Al2 As5 Ga2 In1 (Imm2, No. 44) by HSE => calculated band gap 1.6 eV
MgCdZn5Te7 (R3m) by HSE => enthalpy of formation -0.7 eV/atom
Ti5W (P-1) by OFR2 => cell volume per atom 17 Å3/atom
rock-salt magnesium selenide by SCAN+rVV10 => cell volume per atom 20 Å3/atom
Ga1 In2 N3 (P-3m1, No. 164) by HSE06@PBE => calculated minimum direct band gap 1.572 eV
Ba2SrB2O6 (R-3m) by r²SCAN => electron band mass 0.56 m_e
Hf1 O4 Zn2 (Cmmm, No. 65) by DFT-LDA => enthalpy of formation -2.5 eV/atom
Hg3 Se1 Te2 (Pmm2, No. 25) by Stillinger-Weber (force field) => cell volume per atom 32 Å3/atom
Ca1 I4 Tl2 (C2/m, No. 12), pressure: 1 GPa by GGA-PBEsol => ρ 6.152 g/cm³, mean nearest-neighbour (NN) spacing 3.162 Å, min. Tl–1NN distance 3.432 Å, longest Tl bond length in the first coordination shell 3.465 Å, relative change in volume ΔV/V0 -8.690 %
Cl1 F1 H1 Na1 (Pmn21, No. 31) by AM05 => mixing enthalpy with respect to Pnnm NaHF2 and Pnnm NaHCl2 14.83 meV per atom
Li1 Ti3 (P4/mmm, No. 123) by GGA-PBEsol => electronic density of states near the Fermi level (within about 0.2 eV) 1.343 states/eV per atom, ⟨vF⟩ 1.770 10⁵ m/s
As2 Bi1 Cs1 Zn4 (P4/mmm, No. 123), pressure: 0.5 GPa by r²SCAN (remark: without LO-TO splitting) => maximum zone-center phonon frequency (no LO-TO splitting) 217 cm-1
IrPt2Sn (P4/mmm) by DFT-LDA => enthalpy of formation -0.3 eV/atom
La2Fe2Al2C (C2/m), -0.8% biaxial strain in the (001) plane by HSE (remark: without LO-TO splitting) => maximum zone-center phonon frequency (no LO-TO splitting) 796 cm-1
CrCl3 (chromium(III) chloride) (R-3c, No. 167) by LDA+U+SOC => magnetic moment 0.0 μ_B/atom; vs experiment: CrCl3 (rhombohedral low-temperature phase, R-3): saturation moment per atom 0.75 μB (in a saturating field, 2 K, magnetization)
Au3 Pd1 Sc2 (P4mm, No. 99) by PET-OMat-S (machine-learned potential) => cell volume per atom 18 Å3/atom
Br3 Fr2 K1 (P-3m1, No. 164) by HSE => calculated band gap 5.0 eV
CuBS2 (I-42d) by r²SCAN => lowest Γ-point phonon frequency excluding acoustic modes (imaginary reported as negative) 103.8 cm-1, average κL at 300 K 11.93 W m-1 K-1, lattice thermal conductivity perpendicular to the c axis at 300 K 11.31 W m-1 K-1, c-axis lattice thermal conductivity at 300 K 13.18 W m-1 K-1, lattice thermal conductivity (κxx + κyy + κzz)/3 at 300 K with one isotope per element 12.10 W m-1 K-1
h-magnesium oxide (P63/mmc, No. 194), ε_biax = +1.5% in the (11-20) plane, all other strains zero by r²SCAN => calculated band gap 3.9 eV; vs experiment: unstrained MgO (rocksalt, Fm-3m): band gap 7.77 eV (300 K)
Mg2 Se5 Zn3 (R3m, No. 160) by DFT-LDA => cell volume per atom 23 Å3/atom
CoN (F-43m), at 6 GPa by AM05 (remark: without LO-TO splitting) => maximum zone-center phonon frequency (no LO-TO splitting) 668 cm-1
Cr1 Ga1 O8 V2 (C2/m, No. 12) by PBEsol+U => maximum site-projected spin moment 2.969 μB
Hf2 Sn1 (I4/mmm, No. 139) by GGA-PBEsol => cell volume per atom 21 Å3/atom
Cl1 K2 Na1 O1 (P4/mbm, No. 127) by DFT-LDA (remark: doubtful) => ε∞ (isotropic average) 2.931, n∞ (orientational average) 1.712